We ran r2SCAN+rVV10 on CuYBaO3 (Cmce, no. 64) and found that its V/N is 16.5 Å³/atom.
When Sr4SiSe2 (Amm2, no. 38) is calculated with r2SCAN, the V/N is 32.6 Å³/atom.
In experiments on SiF4 (I-43m), the volume is 15.83 Å³/atom (diffraction). When SiF4 (I-43m, no. 217) is calculated with r2SCAN+D4, the V/N is 14.8 Å³/atom.
When AlSi3N5 (P21/c) is calculated with r2SCAN, the V/N is 10.7 Å³/atom.